Simulation summary

| crystal | symmetry | case | experiment | functional | volume per atom [Å3/atom] |
|---|---|---|---|---|---|
| ZrCuSiP | P4/nmm | - | - | r2SCAN | 15 |
| Cr2IBrCl2 | Pm | - | - | r²SCAN+rVV10 | 27 |
| PdCs2Cl4 | P4/mmm | - | volume = 36.76 Å³/atom (diffraction) | r²SCAN+rVV10 | 36 |
| Ba2N | R-3m | spin polarization neglected | Ba2N (R-3m): volume = 35.03 Å³/atom (293 K, diffraction) | r2SCAN | 36 |
| LaCa2BaSi2 | P4/nmm | - | - | PBE | 31 |
| Y3Ni4I | P-6m2 | - | - | r²SCAN+rVV10 | 21 |
| CdZr2C | P63/mmc | - | - | r²SCAN+rVV10 | 18 |
| LaNi2Si2 | I4/mmm | - | - | r²SCAN+rVV10 | 16 |
| GaScO3 | P63/mmc | - | - | r2SCAN | 11 |
| La3AsS3 | R3c | - | - | r²SCAN+rVV10 | 25 |
| YCaSi2 | Pmmn | - | - | r2SCAN | 23 |
| K3B6O10Br | R3m | - | volume = 13.12 Å³/atom (296 K, diffraction) | r2SCAN | 13 |
| NiAs-type BaO | P63/mmc | - | - | r2SCAN | 21 |
| Ir3Mn2Re | P4/mmm | - | - | r2SCAN | 14 |
| AuPS4 | C2 | - | AuPS4 (P-1): volume = 26.50 Å³/atom (diffraction) | optB86b-vdW | 24 |
| NiBa3Si | P-6m2 | - | - | r²SCAN+rVV10 | 39 |